Simulation summary

With the learned potential PET-MAD, at its own relaxed structure and not DFT's, we obtain for CaAuSi (I-4m2) a volume by a learned potential of 22.41 Å³ per atom, a formation energy by a learned potential of -0.664 eV per atom and an energy above rivals by a learned potential of 48 meV per atom. Calculations on tetragonal Pd2HgIn (No. 123) with the learned potential PET-MAD, at its own relaxed structure and not DFT's yield a volume by a learned potential of 17.55 Å³ per atom, a formation energy by a learned potential of -0.410 eV per atom and an energy above rivals by a learned potential of 32 meV per atom. Calculations on monoclinic strontium carbonate (No. 9) with the learned potential PET-MAD, at its own relaxed structure and not DFT's yield a volume by a learned potential of 13.66 Å³ per atom, a formation energy by a learned potential of -2.504 eV per atom and an energy above rivals by a learned potential of 47 meV per atom. As measured, SrCO3 (Pnma) has a volume of 12.76 Å³/atom (diffraction) and a formation enthalpy of -290.9 kcal/mol (298 K). Calculations on tetragonal mercury indium sulfide (No. 112) with the learned potential PET-MAD, at its own relaxed structure and not DFT's yield a volume by a learned potential of 26.06 Å³ per atom, a formation energy by a learned potential of -0.601 eV per atom and an energy above rivals by a learned potential of 38 meV per atom. In the lab, HgIn2S4 (Fd-3m) shows a volume of 22.57 Å³/atom (diffraction). Calculations on triclinic silver copper sulfide (No. 1) with the learned potential PET-MAD, at its own relaxed structure and not DFT's yield a volume by a learned potential of 17.22 Å³ per atom, a formation energy by a learned potential of -0.123 eV per atom and an energy above rivals by a learned potential of 59 meV per atom. In the lab, AgCuS (Pmc21) shows a volume of 17.63 Å³/atom (120 K, diffraction). With the learned potential PET-MAD, at its own relaxed structure and not DFT's, we obtain for hexagonal NaAu2Al (No. 194) a volume by a learned potential of 19.55 Å³ per atom, a formation energy by a learned potential of -0.349 eV per atom and an energy above rivals by a learned potential of 48 meV per atom. With the learned potential PET-MAD, at its own relaxed structure and not DFT's, we obtain for hexagonal BaPd3Pb2 (No. 191) a volume by a learned potential of 23.77 Å³ per atom, a formation energy by a learned potential of -0.498 eV per atom and an energy above rivals by a learned potential of 7 meV per atom. Calculations on tetragonal Tl2HgF6 (No. 131) with the learned potential PET-MAD, at its own relaxed structure and not DFT's yield a volume by a learned potential of 19.46 Å³ per atom, a formation energy by a learned potential of -1.799 eV per atom and an energy above rivals by a learned potential of 30 meV per atom.